First-principles data

compound	space group	case	theory	K0 [GPa]	experiment
monoclinic C6Br6	#14	at the lattice parameters of C6Cl6	rVV10	46	-
Mg3N2	P63/mmc	-	PBEsol	113	-
hexagonal BaSrPt2Si2	#187	-	PET-OMAD-S (machine-learned potential)	77	-
hexagonal Zr2NiBiP	#194	-	MACE-MPA-0 (machine-learned potential)	109	-
trigonal Ge4Sn2STe5	#156	-	MACE-MPA-0 (machine-learned potential)	29	-
monoclinic In2Se3S2	#8	-	PBEsol	24	-
In3GaGe4O14	R-3m	-	MACE-MPA-0 (machine-learned potential)	184	-
Cu3Au-type Mn3Ge	-	-	r²SCAN	118	Mn3Ge (hexagonal kagome, antiferromagnetic, P63/mmc): bulk modulus = 65.9 GPa (single crystal, 300 K, resonant ultrasound spectroscopy)
tetragonal CaPdGa2Ge	#107	-	SevenNet-0 (machine-learned potential)	64	-
trigonal Ga2B4As3Sb3	#156	-	PBEsol	93	-
orthorhombic TaVO4	#26	-	MACE-MPA-0 (machine-learned potential)	98	-
tetragonal Sr2AgBi	#123	input structure: variant 1 in space group P4/mmm	PET-OMAD-S (machine-learned potential)	31	-